DFT results

Q: What does PBE give for the rhombohedral MgScGaO4 (11-20) surface (#160) (d_slab = 8.2 Å)?
A: The ionisation energy is 5.50 eV.

Q: What does PBEsol give for the cubic Al3Ag (111) surface (#221) (d_slab = 9.3 Å)?
A: The mean nearest-neighbour (NN) spacing is 2.824 Å, the vertical distance between the film's topmost and bottommost nuclei is 7.128 Å and the shortest nearest-neighbor distance is 2.815 Å.

Q: What does PBE give for the (001) surface of FeNi2 (I4/mmm) (10.6 Å film)?
A: The surface energy per unit area is 2.10 J/m^2.

Task: estimate the HSE06 result for YScInN3 (Imm2).
Answer: theoretical minimum direct energy gap 2.742 eV

Q: What does PBEsol give for the orthorhombic ordered Zr0.5Ti0.5Si (100) surface (#31) (d_slab = 5.6 Å)?
A: The surface energy per unit area is 2.08 J/m^2.

Q: What does B3LYP give for V_O^{0} (next to 1 Hf) in tetragonal ordered PbHf0.5Ti0.5O3 (#107) (supercell of 30 atoms)?
A: The theoretical largest energy gap near the Fermi level is 1.687 eV and the theoretical ε(lowest unoccupied) − ε(highest occupied) is 1.303 eV.

Q: What does PBE+D3(BJ) give for the (100) surface of In2Ga3P5 (Imm2) (8.0 Å film)?
A: The ionisation energy is 5.36 eV.

Task: estimate the MACE-MPA-0 (machine-learned potential) result for antiperovskite Rb3AuO (Pm-3m).
Answer: atomic volume 34.1 Å3/atom
Measurements on it find a volume of 33.29 Å³/atom (diffraction).

Task: estimate the PBE result for trigonal InGa2N3 (#156).
Answer: a 3.335 Å and c 16.40 Å

Q: What does PBE give for Pb_Mo (next to 4 Nb and 4 W) in tetragonal NbW2Mo2 (#107) (dopant: Pb, 25%)?
A: The electronic density of states near the Fermi level (within about 0.4 eV) is 0.757 states/eV per atom.

Q: What does MACE-MPA-0 (machine-learned potential) give for V_Mg^{0} (4-fold site) in hexagonal Mg2Ti3O8 (#186) (supercell size: 26 atoms, reference: pure elements)?
A: The E_f is 7.59 eV.

Task: estimate the LDA result for the orthorhombic PbHfO3 (001) surface (#62) (d_slab = 8.7 Å).
Answer: ionisation energy 5.56 eV

Task: estimate the LAK result for V_Hf^{0} in tetragonal ordered Hf0.5Zr0.5O2 (#115) (in-plane strain: +2.4% biaxial, plane: (001), cell size: 48 atoms, μi = μi(pure element)) (remark: doubtful: it includes the strain energy of another functional's geometry).
Answer: E_f 16.82 eV

Q: What does r²SCAN give for a (001)-cut slab of Sr2CuO4 (roughly 12 angstroms thick, using the ordered phase's crystallographic axes) (remark: doubtful)?
A: The work function Φ is 3.87 eV.

Task: estimate the PBEsol result for the trigonal TiO2 (10-11) surface (#152) (d_slab = 7.8 Å).
Answer: ionisation energy 7.91 eV
In experiments on TiO2 (anatase, I41/amd), the ionisation energy is 7.3 eV (valence band maximum relative to vacuum).

Q: What does PET-OMat-S (machine-learned potential) give for the rhombohedral GaAlO3 (11-20) surface (#161) (d_slab = 9.8 Å)?
A: The surface energy per unit area is 1.55 J/m^2.